Cs4Bi3SbN4 (space group Cm); DFT (PBEsol) (remark: doubtful: the cell isn't fully relaxed); polycrystalline longitudinal sound velocity 1.883 km/s; transverse wave speed cT in a polycrystalline solid 1.030 km/s; Debye temperature ΘD from the average sound velocity 103.5 K
Ga2SeTe2 (space group Imm2), +3% biaxial strain in the (001) plane; DFT-LDA; V/N 28.4 Å3/atom
RbFeS2 (space group C2/c); r²SCAN0; total magnetic moment per atom 0.00 Bohr magnetons per atom
NbMoPtAl5 (space group Pmm2); r2SCAN meta-GGA; cell parameter a 3.694 Å; lattice parameter b 3.788 Å; lattice parameter c 8.748 Å; ρ 7.038 g cm⁻³; mean nearest-neighbour distance 2.654 Å
BaAg2TiF8 (space group P2/m), at 2 GPa; DFT (PBEsol) (remark: without LO-TO splitting); top zone-centre optical mode 581 cm^-1
Ta2Si3C4Ge (space group I-4m2); MS-PBEl; calculated electronic band gap 0.00 eV
NaCl-type CdSe; PET-OMat-S (machine-learned potential); V/N 23.7 Å3/atom [expt.: CdSe (P63mc): volume = 28.05 Å³/atom (diffraction)]
In5As4Sb (space group I-4m2); SOGGA; lowest q = 0 optical phonon frequency ν_opt (minus sign if imaginary) 31.00 cm^-1
PtAg2In (space group I-4m2); r²SCAN+SOC; ΔHf -0.19 eV/atom
TaVSi (space group Imma); LAK; V/N 14.7 Å3/atom
Mg2NbIn (space group P4/mmm); DFT (PBEsol); lowest q = 0 optical phonon frequency ν_opt (minus sign if imaginary) 142.4 cm^-1; phonon resistivity ρph perpendicular to c at T = 300 K 12.05 uOhm cm; phonon resistivity ρph parallel to c at T = 300 K 12.96 uOhm cm; electron-phonon interaction constant lambda 0.127; electronic mean free path ℓ at 300 K 17.80 nm
TiZnGa (space group P-6m2); r2SCAN meta-GGA; V/N 15.1 Å3/atom
ScBa2TaO6 (space group Amm2); r2SCAN meta-GGA; ΔHf -3.44 eV/atom
Tl2HgSiSe4 (space group I-42m), at 1 GPa; HSE06 hybrid DFT; cell parameter a 8.016 Å; lattice parameter c 6.737 Å; ρ 7.314 g cm⁻³; mean nearest-neighbour distance 2.597 Å; shortest Hg–neighbor distance in the first coordination shell 2.692 Å; longest Hg–neighbour distance in the first coordination sphere 2.692 Å [expt.: Tl2HgSiSe4 (tetragonal, I-42m) at ambient pressure: density = 7.39 g/cm³ (X-ray density); Tl2HgSiSe4 (I-42m) at ambient pressure: a = 8.003, c = 6.688 Å]
B2 RhAl (space group Pm-3m), +2% uniaxial strain along [110], other dimensions held; vdW-DF-cx; lowest q = 0 optical phonon frequency ν_opt (minus sign if imaginary) 267.8 cm^-1
AuCoO2 (space group P63/mmc); r2SCAN meta-GGA; ΔHf -0.94 eV/atom